Simulation summary

ScGaN₂ in P3m1, biaxial ε∥ = -2%, (0001) plane / r2SCAN / volume: 12.7 Å³/atom
CsYTe₂ in R-3m / PET-OMAD-S (machine-learned potential) / volume: 37.7 Å³/atom
wurtzite GaN in P63mc / PET-OMAD-S (machine-learned potential) / volume: 11.4 Å³/atom; vs measured: volume = 11.52 Å³/atom (diffraction)
rutile SnO₂, rutile-type starting structure / PBEsol / volume: 12.2 Å³/atom; vs measured: volume = 11.91 Å³/atom (diffraction)
YCo₂B₂ in I4/mmm / PBEsol / volume: 11.4 Å³/atom; vs measured: volume = 11.84 Å³/atom (diffraction)
Ru₄TiAl₃ in Im-3m / r2SCAN / volume: 13.6 Å³/atom
TiMo₃ in P4/mmm / PBEsol / volume: 15.3 Å³/atom
CoOsAl₂ in P4/mmm / LDA / volume: 12.2 Å³/atom
hexagonal close-packed Mg, pressure: 2 GPa / RPBE / volume: 22.3 Å³/atom; vs measured: Mg (P63/mmc) at ambient pressure: volume = 23.24 Å³/atom (diffraction)
AlB2-type HfB2 in P6/mmm / PBEsol / volume: 9.7 Å³/atom; vs measured: volume = 9.90 Å³/atom (diffraction)
BAl₃As₄ in R3m / PBEsol / volume: 20.6 Å³/atom
W₂Al₃ in I4/mmm / PET-OMAD-S (machine-learned potential) / volume: 15.3 Å³/atom
ZrHfN2 in R-3m / r2SCAN / volume: 11.8 Å³/atom
GaAl2N3 in P3m1 / PBEsol / volume: 10.8 Å³/atom
CsCl-type ScRh / PET-OMAD-S (machine-learned potential) / volume: 16.1 Å³/atom; vs measured: volume = 16.45 Å³/atom (diffraction)
IrAl₃ in P6₃/mmc / SevenNet-l3i5 (machine-learned potential) / volume: 15.6 Å³/atom
Nb₂CAs MAX phase / PBEsol / volume: 14.0 Å³/atom
SrRh₂P₂ in I4/mmm / LDA / volume: 17.5 Å³/atom
Li2PdIn in F-43m / PET-OMAD-S (machine-learned potential) / volume: 15.7 Å³/atom
SnSi3 in P3m1, -2% biaxial strain in the (0001) plane / PBE / volume: 23.2 Å³/atom
TaNbSi in P3m1 / PBEsol / volume: 17.2 Å³/atom
AuAg₂Sb in P-3m1 / PET-MAD-S 1.6 (machine-learned potential) / volume: 20.0 Å³/atom
face-centered cubic Zr / optB88-vdW / volume: 22.9 Å³/atom; vs measured: Zr (Im-3m): volume = 23.72 Å³/atom (diffraction)
TiP-type ZrAs in P63/mmc, +1.2% biaxial strain in the (0001) plane / PBEsol / volume: 20.1 Å³/atom; vs measured: unstrained ZrAs (P63/mmc): volume = 20.16 Å³/atom (diffraction)
AlBAs₂ in P-4m2 / MS2 / volume: 18.0 Å³/atom
V3NbN4 in P4/mmm / r2SCAN+D3(BJ)-ATM / volume: 9.2 Å³/atom
wurtzite ZnTe in P6₃mc / PBEsol / volume: 28.0 Å³/atom; vs measured: volume = 27.59 Å³/atom (diffraction)
c-BN, under uniaxial strain of -1.5% in the [110] direction / GFN1-xTB (tight binding) / volume: 5.8 Å³/atom; vs measured: unstrained BN (F-43m): volume = 5.91 Å³/atom (diffraction)
B2 ScCu / AM05 / volume: 16.3 Å³/atom; vs measured: volume = 17.26 Å³/atom (diffraction)
HfNbC₂ in P-6m2 / PBEsol+SOC / volume: 12.1 Å³/atom
AgCuAl in F-43m / rev-vdW-DF2 / volume: 17.3 Å³/atom
VW in Pm-3m / MS2 / volume: 14.3 Å³/atom